With r2SCAN meta-GGA, we obtain for Ni3Hf3Ge2Si in No. 189 (ε_biax = +2.4% in the (10-10) plane) a DOS near EF (about ±0.2 eV) of 0.456 states/eV per atom and a ⟨σ∥⟩ (tension positive) of 5.961 GPa.

Calculations on Ta8Ge in No. 139 with r2SCAN meta-GGA yield a mean atomic volume of 17.7 Å^3/atom.

Calculations on Al4NP2Sb in Pmm2 with v2-sregTM yield a DOS near EF (about ±0.2 eV) of 0.076 states/eV per atom.

With GGA-PBEsol, we obtain for LaF3 in No. 194 (under uniaxial strain of +1% in the [0001] direction) a mean atomic volume of 13.5 Å^3/atom. In experiments on unstrained LaF3 (P63/mmc), the volume is 13.70 Å³/atom (diffraction).

Calculations on Ni8CuAu3 in P-6m2 with r2SCAN meta-GGA yield a DOS near EF (about ±0.4 eV) of 1.161 states/eV per atom, a degree of spin polarisation around EF of -68.90 % and a largest atomic spin magnetic moment of 0.706 μB.

With r2SCAN meta-GGA, we obtain for Fe2Ti3Zr6Hf3Se4 in No. 157 (at a pressure of 1.5 GPa) a DOS near EF (about ±0.4 eV) of 0.715 states/eV per atom.

With GGA-PBEsol, we obtain for Sn4AgAu2 in No. 166 a DOS near EF (about ±0.2 eV) of 0.397 states/eV per atom.

Calculations on SnCs2F2Br4 in No. 12 with B3PW91 yield a calculated energy gap of 4.11 eV.

Calculations on Co7Nb2 in No. 12 (at a pressure of 10 GPa) with GGA-PBEsol yield a cell length a of 4.458 angstrom, a length of lattice vector b of 7.849 angstrom, a lattice constant c of 5.976 angstrom, a density ρ of 9.896 g/cm³, an average nearest-neighbour interatomic distance of 2.339 angstrom and a shortest Nb–X distance (X in the first shell) of 2.604 angstrom. In experiments on Co7Nb2 (C2/m), a = 4.587, b = 8.151, c = 6.222 Å (synchrotron powder X-ray diffraction, on the paper's own axes).

With GGA-PBEsol, we obtain for Zn4S3Te in Pm (remark: without LO-TO splitting) a highest optical phonon frequency at Γ of 323 cm-1.

Calculations on Zr3Nb2Pt in Cmmm with SG4 (remark: doubtful: it includes the strain energy of another functional's geometry) yield a formation energy of -0.29 eV per atom.

Calculations on Sc4SiGeS2 in Cmmm with GGA-PBEsol yield a formation energy of -1.40 eV per atom.

Calculations on InNb2O6 in No. 12 (at a pressure of 8 GPa) with r2SCAN meta-GGA yield a DOS near EF (about ±0.2 eV) of 0.516 states/eV per atom.

With r2SCAN meta-GGA, we obtain for FeMoSe4 in P2/c a mean atomic volume of 18.4 Å^3/atom.

Calculations on Mo4ZrHfO16 in No. 6 (+1.6% (001) biaxial strain, out-of-plane dimension fixed) with r2SCAN meta-GGA yield an energy difference ΔE with respect to the unstrained lattice of 3.328 meV atom⁻¹ and a ⟨σ∥⟩ (tension positive) of 2.008 GPa.

Calculations on Co4IrTi in No. 216 with PBEsol+DMFT yield a largest persistent d-electron local moment in the paramagnet of 0.600 μB, a largest instantaneous d-electron local moment of 1.605 μB and a quasiparticle mass enhancement of 1.798.

With HSE06 hybrid DFT, we obtain for Li5K7Sb4O16 in No. 3 (remark: doubtful: it includes the strain energy of another functional's geometry) a formation energy of -1.60 eV per atom.

With AM05, we obtain for AlMnB in No. 12 (remark: doubtful: it includes the strain energy of another functional's geometry) a formation energy of -0.34 eV per atom.

With GGA-PBEsol, we obtain for orthorhombic CrLaO3 (remark: not the ground state) a mean atomic volume of 11.6 Å^3/atom. Measurements on CrLaO3 (Pnma) find a volume of 11.71 Å³/atom (diffraction).

With HLE17, we obtain for Sn3Pb2HgTe5Se in No. 8 a DOS near EF (about ±0.4 eV) of 0.261 states/eV per atom.

With GFN1-xTB (tight binding), we obtain for GeC in No. 156 (ε_biax = -1% in the (0001) plane) (remark: doubtful: it relaxed to a cell whose proportions differ from the given one's by over 8%) a mean atomic volume of 13.0 Å^3/atom.

Calculations on Ba4AsTe2Br in No. 139 with MS-B86bl yield an electron effective mass of 0.41 mₑ.

With r2SCAN meta-GGA, we obtain for In8Ge3 in No. 12 (remark: doubtful) a DOS near EF (about ±0.4 eV) of 0.416 states/eV per atom.

Calculations on CrB-type MnB (ε_biax = -1.6% in the (010) plane) with HSE06 hybrid DFT yield a net magnetic moment μ of 1.22 Bohr magnetons per atom. In experiments on unstrained MnB (Cmcm), the saturation moment per atom is 0.77 μB (10 K, vibrating-sample magnetometry).